MoSeTe (P-6m2, #187), (0001) in-plane biaxial strain of +1% | PBE+D3(BJ) | εzz (z normal to the (0001) plane) -0.430 %
TaMoSe3Te (P3m1, #156) | DFT-PBE (remark: doubtful) | net magnetization 0.00 μ_B/atom
ZrTaGe2 (P4/mmm, #123) | DFT-PBEsol | cell volume per atom 18.6 Å^3/atom
ZrSi3O8 (P-4m2, #115) | PET-MAD-S 1.6 (machine-learned potential) | cell volume per atom 9.9 Å^3/atom
ZnIn2Se4 (I-4, #82) | DFT-PBEsol | cell volume per atom 27.1 Å^3/atom; vs experiment: volume 26.60 Å³/atom (diffraction)
InGaPAs (P3m1, #156), (0001) in-plane biaxial strain of -1.2% | DFT-PBEsol | εzz (z normal to the (0001) plane) 0.570 %
TiO2 (Pca21, #29), 7.5 GPa | Buckingham (force field) (remark: doubtful: this method may have relaxed the cell to another structure than the given one) | cell volume per atom 9.1 Å^3/atom; vs experiment: TiO2 (P42/mnm) at ambient pressure: volume 10.39 Å³/atom (300 K, diffraction)
HgMn (P4/mmm, #123), in the PtMn lattice | DFT-PBEsol | net magnetization 0.00 μ_B/atom